Simulation summary

compound	symmetry	theory	remark	result	experiment
Ia-3 AgSbF6(110) on F-43m CdTe(110)	-	r2SCAN+rVV10 with HSE06 band edges	-	valence band step from CdTe to AgSbF6 -2.13 eV; conduction band step from CdTe to AgSbF6 -0.0834 eV	-
tetragonal ordered CdTe0.5Se0.25S0.25	I-4	r2SCAN	-	shear elastic modulus 15 GPa; elastic modulus 41 GPa	-
P-3m1 Ag2BaS2(0001) on Pnma GeS(100)	-	r2SCAN+rVV10	-	ideal work of separation 0.644 J m-2; shortest interatomic distance across the interface 2.64 Å; dipole-induced potential shift at the interface 0.328 eV	-
interface between Tl(0001) and Y2SiO5(001)	-	r2SCAN+rVV10 with HSE06 band edges	-	Schottky barrier Φ_n 2.84 eV	-
F-43m GaP(110) on Fd-3m Si(110)	-	r2SCAN+rVV10 with HSE06 band edges	-	valence band step from Si to GaP -0.386 eV; conduction band step from Si to GaP 0.711 eV	the interface of Si with GaP: valence band offset = 0.8 eV (Si's edge is the higher, photoemission), conduction band offset = 0.33 eV (GaP's edge is the higher, (110) face, amorphous or crystalline Si on GaP(110), photoemission)
Imm2 SrSi6N8(010) on R-3c Al2O3(01-12), fit 2	-	r2SCAN+rVV10	-	ideal work of separation 2.09 J m-2; shortest interatomic distance across the interface 1.66 Å; dipole-induced potential shift at the interface 1.53 eV	-
tetragonal Mo2B	I4/mcm	r2SCAN	-	compression modulus 305 GPa	bulk modulus = 310 GPa (powder, XRD in a diamond anvil cell to 40 GPa)
interface between AlSb and HfO2	-	r2SCAN	a learned potential made the glass; this method failed a lab check: effective work function on HfO₂	gate electrode EWF 3.45 eV	-